Calculated properties

crystal, symmetry, system, theory, remark, result, lab value
strontium manganese bismuth oxide Sr3MnBi2O9, P-3m1, -, CHGNet 0.3.0 (machine-learned potential), without LO-TO splitting, ω_max(Γ) 556 cm^-1, -
tantalum tungsten nitride TaWN2, P-3m1, at the lattice parameters of TaNbN2, DFT-LDA, -, density of states within about 0.4 eV of the Fermi energy 0.384 states/eV per atom, -
CdSbS2Cl, C2/m, -, SOGGA, -, V/N 23 Å³ per atom, "CdSbS2Cl (Pnma): volume 23.80 Å³/atom (293 K, diffraction)"
Ba4SbAsBr2, I-4m2, at the lattice parameters of Sr4SbAsBr2, r2SCAN meta-GGA, -, elastic stiffness constant C33 76.57 GPa; elastic stiffness constant C44 7.20 GPa; isotropic Poisson ratio (VRH) 0.330, -
LiLu2FeO6, R-3, spins parallel, HSE06 hybrid DFT, -, highest spin moment of any atom 2.653 μB, -
ordered Mg0.5Zn0.5O, I-42d, under biaxial strain of +1.5% in the (001) plane, GGA-PBEsol, -, softest optical mode frequency at q = 0 (negative if unstable) 151.8 cm^-1; average ε∞ 3.774; n∞ (orientational average) 1.943, -
KSbI4, C2/m, under biaxial strain of +1.5% in the (100) plane, MACE-MPA-0+D3(BJ) (machine-learned potential), -, strain energy 1.185 meV atom⁻¹; mean in-plane stress (negative in compression) 0.271 GPa, -
Na-Hg-Ca-Bi compound Na2Hg2CaBi2, R-3m, under biaxial strain of -1% in the (0001) plane, HSE06 hybrid DFT, -, theoretical energy band gap 0.0 eV, -
C2H7N3O2, P-1, -, r2SCAN+D3(BJ), -, V/N 8 Å³ per atom, "volume 7.98 Å³/atom (293 K, diffraction)"
ordered TaSe0.25S2.75, Pm, -, rev-vdW-DF2, -, theoretical energy band gap 0.0 eV, -
W-Fe-Co compound W3FeCo4, I4/mmm, -, MACE-MPA-0 (machine-learned potential), -, incompressibility 241 GPa, -
Pb3Sc2Cr2As2O5, I4/mmm, -, r2SCAN meta-GGA, -, net magnetic moment μ 0.0 μ_B/atom, -